Mn$_3$Ge (111) surface [Pm$\bar{3}$m], 6.2 Å slab / PBE / N(E) within ~0.2 eV of E$_F$ 1.291 states/eV per atom / spin polarization ratio near the Fermi energy -14.83 % / largest single-site spin moment (m$_{max}$) 2.157 μ_B
NiAl$_3$ (nickel trialuminide) [Cmmm], point defect $\mathrm{Ge_{Al}}$ (next to 10 Al and 2 Ni), 1 out of 24 / PBEsol / unit cell dimension a 5.209 Å / cell parameter along the b axis 7.519 Å / cell parameter along the c axis 2.842 Å / mean dopant-site bond length (CN = 12) 2.721 Å / lattice volume change on a per-atom basis 0.181 %
rock-salt ZrN [Fm-3m], (001) surface, 13.7 Å film / LDA (remark: doubtful: it includes the strain energy of another functional's geometry) / specific surface energy 1.9 J/m²
cubic magnesium peroxide / r²SCAN / unit cell dimension a 4.826 Å [experimental value: MgO2 (Pa-3): a = 4.839 Å (nanostructure, powder XRD matched to a JCPDF card)]
InP (indium phosphide), film with its surfaces parallel to the (110) planes, thickness of about 8 Å, with substitution of the outermost In by Al / PBE / N(E) within ~0.2 eV of E$_F$ 0.288 states/eV per atom
Sn$_4$P$_3$ (tetratin triphosphide) [R$\bar{3}$m], (10$\bar{1}$1) face, 10.4 Å slab / PBE+D3 / specific surface energy 0.7 J/m²
ZrTaC$_2$ (11$\bar{2}$0) surface [R$\bar{3}$m], 8.0 Å slab / PBEsol / avg. NN distance r$_{NN}$ 2.165 Å / slab thickness d between the centres of the outermost atoms 6.341 Å / minimum distance between any two atoms 2.064 Å
L12 scandium trialuminide / PBEsol / N(E) within ~0.4 eV of E$_F$ 0.321 states/eV per atom
H$_2$FeO$_2$ [P$\bar{3}$m1], two-dimensional crystal, number of layers: 3 / LDA+U / largest single-site spin moment (m$_{max}$) 3.587 μ_B
PbBrI [R3m], sheet, 3 layers / rev-vdW-DF2 (remark: doubtful) / ionization potential 6.3 eV
Ga$_2$AlNP$_2$, film with its surfaces parallel to the (010) planes, thickness t ≈ 7 Å (ordered-cell indices), As substitution at the outermost P sites / SCAN / ionization potential 5.7 eV
Ni$_2$InSb [Pmn2$_1$] / MACE-MPA-0 (machine-learned potential) / formation energy per atom -0.1 eV atom⁻¹
MgCdZn$_4$O$_6$ [P3m1], point defect $\mathrm{V_{O}}^{×}$ (site 1 of 6), relative to the pure elements, supercell of 36 atoms / MACE-MPA-0 (machine-learned potential) / E$_f$ 2.3 eV
Mn3Ir, (0001) film, about 8 Å thick, with Al for the outermost Mn / PBE / WF 4.6 eV
TiSn$_3$S$_4$Te$_4$ [C2/m] / r²SCAN / N(E) within ~0.4 eV of E$_F$ 0.341 states/eV per atom
ordered Ge$_{0.4}$Si$_{0.6}$ [P$\bar{1}$], point defect $\mathrm{V_{Si}}^{×}$ (site 3 of 3), 30-atom supercell, Ge-rich conditions / PBEsol (remark: doubtful) / E$_f$ 3.0 eV
SiS$_2$ (silicon disulfide) [P4$_2$/nmc], two-dimensional crystal, number of layers: 4 / LDA / calculated band gap 1.4 eV
MgAl [P2/m], (001) surface, 7.6 Å film / PBEsol (remark: doubtful) / N(E) within ~0.2 eV of E$_F$ 0.443 states/eV per atom
KSrCO3F [P-6m2], (11-20) surface, 5.2 Å film / PBE / ionization potential 5.2 eV
YGaAlN$_3$ [Cm], point defect $\mathrm{Zn_{Al}}$, 1 out of 6 / PBE (remark: doubtful: the moment doesn't fit the electron count, so bands are partly filled on this k-mesh) / calculated width of the largest electronic gap close to E$_F$ 2.333 eV / calculated HOMO-LUMO energy gap ΔE$_{HL}$ 0.000 eV
skippenite (Bi$_2$Se$_2$Te) [R$\bar{3}$m] / PBE+D3(BJ) / average volume per atom 30 Å^3/atom [experimental value: volume = 29.43 Å³/atom (diffraction)]
LaTi$_2$BiO$_6$ [R32], point defect $\mathrm{N_{O}}$ (3-fold site), 1 out of 18 / PBEsol / N(E) within ~0.4 eV of E$_F$ 0.425 states/eV per atom
AlRhCo2 [Pmmm] / PBEsol / unit cell dimension a 2.622 Å / cell parameter along the b axis 3.559 Å / cell parameter along the c axis 5.079 Å
TiCoSi [P$\bar{6}$2m] / LAK / N(E) within ~0.4 eV of E$_F$ 0.622 states/eV per atom
Ru$_3$Al (010) surface [Immm], 6.5 Å slab / PBEsol / avg. NN distance r$_{NN}$ 2.524 Å / slab thickness d between the centres of the outermost atoms 4.548 Å / minimum distance between any two atoms 2.447 Å
ordered Ga$_{0.5}$Al$_{0.5}$As [Pmc2$_1$] / MS2 / calculated band gap 1.4 eV
stishovite (silica), (100) face, 10.6 Å slab / HSE06@PBE / ionization potential 10.0 eV [experimental value: SiO2 (amorphous): ionisation energy = 9.4 eV]
ordered Sn$_{0.5}$Si$_{0.5}$O$_2$ [P2$_1$2$_1$2] / rigid-ion Morse (force field) / average volume per atom 10 Å^3/atom
D022 VAl3 [I4/mmm], (100) surface, 3.8 Å film / r²SCAN / WF 4.5 eV
ScIn2GaN4 [P3m1], neutral In-on-Ga antisite, 32-atom cell / PBEsol / mean outward displacement of first-shell atoms from the defect site 0.137 Å / maximum host-atom displacement 0.139 Å
ordered Hf$_{0.5}$Ti$_{0.5}$MoC$_2$ [C2/m] / PBE (remark: without LO-TO splitting) / maximum zone-center phonon frequency (no LO-TO splitting) 712 cm-1
MgCd4ZnSe5S [Pm] / BLYP (remark: doubtful: it includes the strain energy of another functional's geometry) / alloy formation enthalpy from the Pm parent compounds MgCd$_4$ZnSe$_6$ and MgCd$_4$ZnS$_6$ 5.088 meV atom⁻¹